Computed values

## cubic VMn₃ [Pm3̄m, cubic]
DFT (r2SCAN) results
cell volume per atom: 11.2 Å³/atom

## triclinic C₂₄H₂₀ClNO₂Te₂ [P1̄, triclinic]
r2SCAN+D3(BJ) results
cell volume per atom: 11.1 Å³/atom

## cubic Mn₂FeAs [F4̄3m, cubic], (110) biaxial strain, ε = +3%
DFT (PBEsol) results
remark: doubtful
cell volume per atom: 11.6 Å³/atom

## Nb3Au [Pm-3n]
DFT (PBEsol) results
cell volume per atom: 17.3 Å³/atom
measured: volume 17.56 Å³/atom (diffraction)